* MoP [P$\bar{6}$m2]: PET-OMat-S (machine-learned potential) (remark: without LO-TO splitting) top zone-centre optical mode 402 cm^-1 [experimental value: highest zone-centre phonon = 409 cm⁻¹ (single crystal, Raman at room temperature)]